DFT results

[PBE] intermetallic TaCo (Pmma, #51): volume per atom = 14 Å^3/atom
[r2SCAN] Tb2Mo2C3 (terbium molybdenum carbide) (C2/m, #12): ρ_calc = 8.67 g/cc, ΔE vs. competing phases = -55 meV per atom, N(E_F) = 0.22 per eV per atom
[HSE06] Ba2CaTeO6 (Fm-3m): volume per atom = 15 Å^3/atom
[r2SCAN] Li5NbSi2O9·H2O (P1): ρ_calc = 3.05 g/cc, ΔE vs. competing phases = 103 meV per atom, E_coh = 5.23 eV/atom
[r2SCAN] Na3In(PO4)2 (P21/c, #14): net magnetization = 0.0 Bohr magnetons per atom
[r2SCAN] intermetallic LiAgIn2 (Fm-3m, #225): ρ_calc = 7.24 g/cc, ΔE vs. competing phases = 40 meV per atom, E_coh = 2.50 eV/atom, N(E_F) = 0.28 per eV per atom
[r²SCAN, from the optical spectrum] SrHg2IF (P4/nmm, #129): Drude plasma frequency = 1.79 eV
[r2SCAN] Ti3Tc2H2 (titanium technetium hydride) (I4/mmm, #139): net magnetization = 0.0 Bohr magnetons per atom
[r²SCAN+rVV10] Sc4BI5 (C2/m, #12): highest magnetic moment on any atom = 0.04 μB, magnetization = 0.01 T, magnitude of the spin polarisation of the Fermi-level density of states = 10 %
[r2SCAN] LiBaTeF (P4/nmm, #129): net magnetization = 0.0 Bohr magnetons per atom
[HSE06] KSbBr2F2 (P2/c, #13): calculated energy band gap = 4.2 eV
[r²SCAN+rVV10] Be2AlF7 (P63/m) (remark: without LO-TO splitting): ω_max(Γ) = 975 cm⁻¹
[r²SCAN+D4] defect chalcopyrite CdAl2S4: ρ_calc = 3.12 g/cc, ΔE vs. competing phases = -31 meV per atom; vs experimental value: density = 3.04 g/cm³ (defect chalcopyrite, 298 K)
[HSE06] LiBrO3 (P63, #173): calculated direct band gap = 6.23 eV
[the Wannier-Mott model (on r²SCAN's masses and permittivity)] CdHTeF (P6cc, #184): a_exc (Wannier-Mott) = 35.9 Å, Wannier–Mott exciton Rydberg energy Ry* = 0.033 eV
[r²SCAN+rVV10] intermetallic RbSnBi (P63mc, #186): ρ_calc = 5.70 g/cc, ΔE vs. competing phases = -24 meV per atom, E_coh = 2.63 eV/atom
[r2SCAN] InSn2I5 (indium tin iodide) (I4/mcm, #140): ρ_calc = 5.27 g/cc, ΔE vs. competing phases = 29 meV per atom, E_coh = 2.41 eV/atom
[r²SCAN+rVV10] BiTh2AsN2 (P-4m2, #115): net magnetization = 0.0 Bohr magnetons per atom
[r²SCAN, for the best-conducting or the mean polarisation] C14 SrMg2 (P63/mmc): lowest plasmon excitation energy (polarization-averaged or polarized along the best-conducting direction) = 9.48 eV
[r²SCAN+rVV10] TlPaOCl4 (C2/m): net magnetization = 0.0 Bohr magnetons per atom
[r²SCAN+rVV10] Rb4CdSb2 (R-3m): ρ_calc = 3.40 g/cc, ΔE vs. competing phases = -12 meV per atom, E_coh = 1.99 eV/atom
[r2SCAN] Be (P-3m1, #164): volume per atom = 8 Å^3/atom; vs experimental value: Be (P63/mmc): volume = 8.11 Å³/atom (diffraction)
[r²SCAN+rVV10, for the best-conducting or the mean polarisation] BaCu2Sb2 (barium copper antimonide) (I4/mmm, #139): lowest plasmon excitation energy (polarization-averaged or polarized along the best-conducting direction) = 12.60 eV
[r2SCAN] Pb2MgMoO6 (R3): electronic dielectric constant = 6.29, frequency of the lowest Γ-point optical mode = 58 cm⁻¹, maximum zone-center phonon frequency with LO-TO splitting = 789 cm⁻¹